| Formula | Symmetry | System | Method | Remark | Result | lab value |
|---|---|---|---|---|---|---|
| CsThSe2 | P6_3/mmc | (0001) surface plane | r2SCAN+rVV10 | - | work function φ 1.91 eV | - |
| Mg7Al22O40 | Cm | interstitial F | r2SCAN, against HSE06's band edges | - | acceptor transition level relative to the valence band maximum 1.34 eV; deepest defect level measured from the nearest band edge 1.34 eV | - |
| Rb2TiAs2O8 | Pnma | - | r²SCAN | - | cell volume per atom 18.4 A^3/atom | - |
| La2RhSi | Amm2 | (001) surface plane | r2SCAN+rVV10 | - | surface energy per unit area 0.84 J m-2 | - |
| Nb3AlN | Cmcm | (001) surface plane | r²SCAN | - | surface energy per unit area 2.30 J m-2 | - |
| Pt2Cu2Be | I4/mmm | - | r²SCAN | - | cell volume per atom 12.2 A^3/atom | - |
| Cs3AgTe2 | R-3c | - | r²SCAN | - | electronic contribution to the dielectric constant from r2SCAN 3.63 | - |
| ZrTi3 | P63/mmc | (21-32) surface | r²SCAN | perhaps lowered by a distortion | surface energy per unit area 2.11 J m-2 | - |
| GeSi7 | P-43m | - | r²SCAN | - | theoretical Eg (direct) 0.59 eV | - |
| Ba2Ga3Sn | Fmmm | - | r²SCAN | - | cell volume per atom 30.4 A^3/atom | - |
| SrAgBi | P6_3/mmc | - | r2SCAN+rVV10 | - | mass density 7.58 g/cm³; decomposition energy (negative if stable) -33 meV per atom; cohesive energy per atom 3.27 eV atom⁻¹; density of states at the Fermi energy 0.01 per eV per atom | - |
| Ca2Rh12Si7 | P-6 | - | r²SCAN | - | ΔEf -0.92 eV atom⁻¹ | - |
| LaNiTeO6 | C2 | - | r²SCAN | - | mass density 5.92 g/cm³; decomposition energy (negative if stable) -38 meV per atom; cohesive energy per atom 5.03 eV atom⁻¹ | - |
| ordered Sc3.5In1.5N | I4/mmm | neutral V_N, N-rich | r²SCAN | - | ΔEf 4.95 eV | - |
| ScPd3Zn2 | Cmmm | - | r²SCAN | - | cell volume per atom 15.1 A^3/atom | - |
| Hg2CdSeS2 | Cmc2_1 | - | r2SCAN+rVV10 | - | shear modulus 14 GPa; Young's modulus of elasticity 38 GPa | - |
| δ-MoN | P6_3mc | (10-10) surface plane | the study of adsorption in HSE06+D4 (starting from r2SCAN's structures) | on one of two sides that nearly tie | energy of adsorption of CO from the D4-corrected HSE06 hybrid functional -1.57 eV | - |
| CsSnSe3 | P-1 | - | r2SCAN+rVV10 | - | ΔEf -0.78 eV atom⁻¹ | - |
| RuTeSe | P213 | neutral Te vacancy, Te-rich | r2SCAN+rVV10 | - | ΔEf 4.12 eV | - |
| Ru5PtGa6 | Immm | (100) surface | RPBE | - | work function φ 4.58 eV | - |
| La4Ir6O19 | I23 | - | GGA-PBEsol | - | ΔEf -1.78 eV atom⁻¹ | - |
| Ca3HfSi2O9 | P2_1/c | - | HSE | - | theoretical Eg (direct) 6.57 eV | - |
| rhombohedral KNbO3 | - | - | r²SCAN | - | ΔEf -2.79 eV atom⁻¹ | KNbO3 (orthorhombic perovskite, Amm2): formation enthalpy = -1336 kJ/mol (powder, 298 K, oxide melt solution calorimetry with thermochemical cycle) |
| Zn2Si2Sb3P | C2 | (310) surface | r²SCAN | - | surface energy per unit area 0.70 J m-2 | - |
| L10 NiPt | P4/mmm | neutral V_Ni, Ni-rich | r²SCAN | - | ΔEf 1.06 eV | - |
| BaSr7Nb16O32 | Cm | - | r2SCANh | - | theoretical band gap 1.81 eV | - |
| LaNi4Ga6 | P-6m2 | - | r²SCAN | - | ΔEf -0.48 eV atom⁻¹ | - |
| NaMo3S3 | P6_3/m | (10-10) surface plane | r²SCAN | - | surface energy per unit area 0.16 J m-2 | - |
| Tl3BO3 | P6_3/m | - | r²SCAN | - | theoretical band gap 1.65 eV | - |
| Fe2Co5Si | Pbam | - | r²SCAN | - | ΔEf -0.17 eV atom⁻¹ | - |
| MoCoGe | Pnma | - | r²SCAN | - | B0 225 GPa | - |
| double perovskite La2ZnTiO6 | - | - | HSE | - | theoretical Eg (direct) 4.70 eV | band gap = 3.9 eV (powder, diffuse reflectance) |